Calculated properties

crystal; symmetry; case; functional; theoretical band gap [eV]; measured
MnFeCo5Ni; P4/mmm; -; DFT-PBEsol; 0.0; -
Ga1 In5 Te6; -; sheet; PBE0@PBE; 2.9; -
dicesium trisulfide; Cmc2_1; (100)-oriented surface, film 7.6 angstroms in thickness; DFT-PBE; 1.8; -
Bi1 Sb1 Se1 Te2; R3m; sheet, 2 layers thick; GLLB-SC; 0.8; -
1T-titanium diselenide; P-3m1; -; PBE+D2; 0.0; band gap = 0.08 eV (1T, normal state (1x1x1), 300 K, ARPES)
Al1 Ga1 O3; R-3; -; GW (G0W0@PBE); 6.7; Al1 Ga1 O3 (alloy, R-3c): band gap = 6.45 eV (film, XPS energy-loss onset)
α-tin monoselenide; -; sheet, 3 layers thick; DFT-PBEsol; 0.7; SnSe (alpha phase, Pnma): band gap = 1.4 eV (few layers, film, 6 layers, 4.2 K, scanning tunneling spectroscopy)
Hf3 N6 O2 S1 Zr3; Cm; -; DFT-HSE06; 2.3; -